First-principles data

| Crystal | Space group | experimental value | Theory | Bulk modulus [GPa] |
|---|---|---|---|---|
| trigonal BaTiS3 (barium titanium trisulfide) | P3m1 | BaTiS3 (P63/mmc): bulk modulus 55.4 GPa (powder, synchrotron XRD in a diamond anvil cell) | optB88-vdW | 62 |
| rhombohedral Co3Pd2Ni2 | R3m | - | EAM (force field) | 160 |